Calculated properties

When trigonal Sb2Se in P-3m1 is calculated with r2SCAN+rVV10, the formation energy is -0.14 eV/atom.

As measured, Bi2O3 (alpha, monoclinic, P21/c) has a bulk modulus of 85.4 GPa (powder, 300 K, high-pressure synchrotron XRD). When trigonal Bi2O3 in P-3m1 is calculated with r2SCAN, the bulk modulus is 128 GPa.

When tetragonal MnRuGa2 in P4/mmm is calculated with r2SCAN, the density is 8.99 g/cm³, the energy above competing phases is 94 meV/atom, the cohesive energy is 4.06 eV/atom and the states at Fermi level is 0.33 per eV per atom.

When CuCdAlTe3 in Cm is calculated with r2SCAN+rVV10, the density is 5.52 g/cm³, the energy above competing phases is 16 meV/atom and the cohesive energy is 3.21 eV/atom.

We ran r2SCAN+rVV10 on the (131) surface of KCl5 in P-1 and found that its surface energy is 0.20 J/m2.

We ran r2SCAN on tetragonal Mn2GaSn in I4mm and found that its density is 6.92 g/cm³, its energy above competing phases is 76 meV/atom, its cohesive energy is 3.21 eV/atom and its states at Fermi level is 0.29 per eV per atom.

We ran r2SCAN+rVV10 on hexagonal BaIr2In3 in P6/mmm and found that its shear modulus is 30 GPa and its Young's modulus is 81 GPa.

We ran HSE06 on monoclinic Mg2NbN3 in C2/m and found that its theoretical least direct gap is 2.17 eV.

When MgHg2Se3 in Imm2 is calculated with HSE06, the theoretical band gap is 0.97 eV.

As measured, MgSiAs2 (I-42d) has a band gap of 1.83 eV. We ran evGW0 on chalcopyrite MgSiAs2 and found that its theoretical band gap is 2.18 eV.

When the trigonal MgBe2P2 (0001) surface in P-3m1 is calculated with r2SCAN, the surface energy is 0.58 J/m2.

We ran r2SCAN on orthorhombic Sc2TiO5 in Cmc21 and found that its volume is 12.5 Å³/atom.

We ran the RPA on formation and cohesion (on r2SCAN's orbitals) on monoclinic Sr(SH)I in P21/m and found that its formation energy by the RPA is -1.41 eV per atom and its cohesive energy by the RPA is 3.35 eV per atom.

When cubic AcGaO3 in Pm-3m is calculated with HSE06, the theoretical least direct gap is 5.04 eV.

When the (110) surface of V8MoCr2 in C2/m is calculated with r2SCAN, the surface energy is 2.77 J/m2.

When the trigonal Mn5Co6Ga (10-10) surface in P-3m1 is calculated with r2SCAN, the surface energy is 2.47 J/m2.

When hexagonal La3BeCrS7 in P63 is calculated with r2SCAN, the shear modulus is 32 GPa and the Young's modulus is 82 GPa.

We ran r2SCAN on orthorhombic Dy7AlS5 in Cmcm and found that its volume is 22.6 Å³/atom.

We ran r2SCAN on Ba2MgMoO6 in Fm-3m and found that its bulk modulus is 135 GPa.

We ran r2SCAN on tetragonal Ti8AlC4 in I4/m and found that its density is 4.36 g/cm³, its energy above competing phases is 34 meV/atom, its cohesive energy is 6.25 eV/atom and its states at Fermi level is 0.59 per eV per atom.

We ran PBEsol+DMFT at 600 K with a fixed double counting on Chevrel-phase PbMo6Se8 and found that its magnetic ions' share of the states at the poorer edge of the gap by DMFT, taken as 0 if there is no gap or a wide band sets it is 0.00 %.

When monoclinic CdAu2SiSeS3 in Cm is calculated with HSE06, the formation energy is -0.38 eV/atom.

When SrICl in Pnma (gap: HSE06, wavelength: 589, thickness: 500) is calculated with an independent-particle absorption spectrum (r2SCAN+rVV10, shifted to HSE06's gap), the theoretical height of the onset of absorption above the band gap is 0.11 eV, the refractive index at 589 nm is 1.88 and the birefringence at 589 nm is 0.017.

When Zr2TiC3 in P-3m1 is calculated with r2SCAN, the formation energy is -0.94 eV/atom.

When the (310) surface of A15 Ti3Ir in Pm-3n is calculated with PBEsol, the surface energy is 2.40 J/m2.

When tetragonal Fe6CoAl in P4/mmm is calculated with r2SCAN, the formation energy is -0.14 eV/atom.

We ran r2SCAN on the trigonal ZnMnS2 (11-20) surface in P3m1 and found that its ionization energy is 5.96 eV.

We ran r2SCAN+DMFT at 600 K with a fixed double counting, paramagnetic on Ba2NiZn in R3m and found that its paramagnet's gap by DMFT is 0.0 eV, its mass enhancement by DMFT is 1.04, its electronic heat capacity coefficient γ by DMFT, per formula unit is 5.4 mJ/(mol K²), its largest instantaneous local moment along one axis by DMFT is 0.82 μB and its paramagnet's largest lasting local moment along one axis by DMFT is 0.02 μB.

When the (110) surface of Y2HfO5 in Cmcm is calculated with r2SCAN, the ionization energy is 5.84 eV.

We ran r2SCAN on the (100) face of monoclinic Mg2O(SO4) in C2/m and found that its surface energy is 0.53 J/m2.

We ran derived from diffusion Monte Carlo on cohesion (with LDA's fixed nodes) and from the RPA on formation and cohesion (on r2SCAN's orbitals) on orthorhombic BaSr2MgO4 in Cmmm and found that its shortfall of the RPA's cohesive energy is 0.13 eV per atom.

When tetragonal Ba4OF6 in P-42m is calculated with r2SCAN, the formation energy is -3.84 eV/atom.